When InAg$_3$ (P-3m1, no. 164) is calculated with LAK, the volume is 21 A^3/atom. Experiment gives InAg3 (Pm-3m) a volume of 17.79 Å³/atom (diffraction).

When ZrHfO4 (P-4m2) is calculated with PET-MAD-S 1.6 (machine-learned potential), the volume is 11 A^3/atom.

We ran SCAN on BiAlPb$_2$O$_6$ (Fm-3m, no. 225) (at 6 GPa) and found that its volume is 12 A^3/atom.

We ran PET-OMat-S (machine-learned potential) on Cu$_5$Ca (P6/mmm, no. 191) (biaxially strained by +1% in the (11-20) plane) and found that its volume is 15 A^3/atom.

We ran PET-MAD-S 1.6 (machine-learned potential) on cubic ZrPbO$_3$ and found that its volume is 14 A^3/atom. As measured, ZrPbO3 (Pbam) has a volume of 14.25 Å³/atom (300 K, diffraction).

When B2 AlPt (Pm-3m, no. 221) is calculated with TPSS, the volume is 15 A^3/atom.

When NaLaTi2O6 (P4/mmm) (at 12 GPa) is calculated with PET-OMAD-S (machine-learned potential), the volume is 11 A^3/atom.

When Al$_3$P$_2$As (Cc, no. 9) is calculated with PET-OMat-S (machine-learned potential), the volume is 22 A^3/atom.

When Hf$_6$C$_5$ (C2/m, no. 12) (biaxially strained by +1.6% in the (001) plane) is calculated with PET-MAD-S 1.6 (machine-learned potential), the volume is 14 A^3/atom.

We ran DFT-PBEsol on wurtzite MgO (biaxially strained by +1.5% in the (11-20) plane) and found that its volume is 12 A^3/atom. Experiment gives unstrained MgO (Fm-3m) a volume of 9.31 Å³/atom (296 K, diffraction).

We ran DFT (r2SCAN) on Ga4Al2P3As3 (P3m1) (-0.5% uniaxial strain along [11-20]) and found that its volume is 21 A^3/atom.

When WCl$_6$ (Im-3m, no. 229) (biaxially strained by +0.5% in the (001) plane) is calculated with r2SCAN+rVV10, the volume is 34 A^3/atom. In the lab, unstrained WCl6 (R-3) shows a volume of 25.50 Å³/atom (diffraction).

When ordered PdGe$_{0.5}$Si$_{0.5}$ (Cm, no. 8) is calculated with PET-OMat-S (machine-learned potential), the volume is 16 A^3/atom.

We ran optB88-vdW on AlVC2 (P63mc) and found that its volume is 12 A^3/atom.

When CSi3 (P3m1) (+1.2% uniaxial strain along [0001]) is calculated with PET-OMAD-S (machine-learned potential), the volume is 15 A^3/atom.

We ran DFT-PBEsol on kesterite SnZnCu$_2$Se$_4$ (biaxially strained by +0.75% in the (001) plane) and found that its volume is 23 A^3/atom. In experiments on unstrained SnZnCu2Se4 (I-42m), the volume is 22.93 Å³/atom (diffraction).

We ran PET-OMat-S (machine-learned potential) on ordered Hf$_{0.5}$Zr$_{0.5}$N (Pmmn, no. 59) and found that its volume is 12 A^3/atom.

When Pb4SeTe3 (R-3m) (+2.4% biaxial strain in the (0001) plane) is calculated with DFT (LDA), the volume is 32 A^3/atom.

We ran DFT-PBE on TaSiAs (P4/nmm, no. 129) and found that its volume is 16 A^3/atom. Experiment gives it a volume of 16.03 Å³/atom (diffraction).

We ran PBE+D3(BJ) on 4H-SnS$_2$ (P6$_3$mc, no. 186) (biaxially strained by -0.8% in the (0001) plane) and found that its volume is 22 A^3/atom.

When ordered Sn$_{0.5}$Ge$_{0.5}$O$_2$ (F-43m, no. 216) is calculated with rigid-ion Morse (force field), the volume is 25 A^3/atom.

We ran DFT-PBE on cubic perovskite MgRbF$_3$ (Pm-3m, no. 221) and found that its volume is 14 A^3/atom.

We ran DFT-PBE on MgRu6As2P2 (Amm2) and found that its volume is 15 A^3/atom.

When matlockite-type BaFBr (P4/nmm) (-2.4% uniaxial strain along [110]) is calculated with PET-OMat-S (machine-learned potential), the volume is 26 A^3/atom. Experiment gives unstrained BaFBr (P4/nmm) a volume of 25.20 Å³/atom (diffraction).

We ran DFT (LDA) on Mo$_2$NbV (P2/m, no. 10) and found that its volume is 15 A^3/atom.

We ran Stillinger-Weber (force field) on ordered CdS$_{0.25}$Se$_{0.5}$Te$_{0.25}$ (P3m1, no. 156) (biaxially strained by -0.5% in the (0001) plane) and found that its volume is 28 A^3/atom.

When Sn2Sb2O5 (P-3m1) is calculated with r2SCAN+rVV10, the volume is 16 A^3/atom.

When ordered In$_{0.5}$Ga$_{0.5}$P$_{0.5}$As$_{0.5}$ (R3m, no. 160) ([0001] axis strained uniaxially by -0.75%) is calculated with DFT-PBEsol, the volume is 24 A^3/atom.

We ran MACE-MPA-0 (machine-learned potential) on CoCdMgO$_3$ (P3m1, no. 156) and found that its volume is 14 A^3/atom.

When MoW$_2$VSi$_8$ (Cmmm, no. 65) is calculated with PET-OMat-S (machine-learned potential), the volume is 13 A^3/atom.

We ran DFT (r2SCAN) on WFe2Al (Fm-3m) (remark: not the ground state) and found that its volume is 12 A^3/atom.

When AlTi$_3$C$_2$ (P6$_3$/mmc, no. 194) is calculated with DFT-PBEsol, the volume is 12 A^3/atom.